Calculated properties

C20H16Cl4Cu4N4 (No. 2) was studied in rVV10, where its average volume per atom equals 11.3 Å^3/atom. In experiments on C20H16Cl4Cu4N4 (P-1), the volume is 11.92 Å³/atom (293 K, diffraction).